Calculated properties

Ge2Si3C3 (Pm, no. 6), neutral Si antisite on the Ge site (site 2 of 2), 32-atom supercell, referenced to the pure elements; PET-OMAD-S (machine-learned potential); defect formation energy -0.3 eV
Rh2AgGa2 (P4/mbm), (100) surface, 7.1 Å film; HSEsol (remark: doubtful: it includes the strain energy of another functional's geometry); surface energy 2.0 J/m²
clinopyroxene FeCaGe2O6; PBEsol; density of states within about 0.4 eV of the Fermi level 0.228 states/eV per atom; spin polarisation near the Fermi level -95.41 %; largest spin moment on one atom 3.578 μB [observed: ordered moment 4.4 μB (for Fe, 4 K, neutron powder diffraction)]
VTi3C2 (P63/mmc, no. 194), W-on-vanadium substitution, substituted fraction x = 1/8; PBEsol; spin polarisation near the Fermi level 1.25 %; net spin moment of the cell 0.980 μB; largest spin moment on one atom 0.325 μB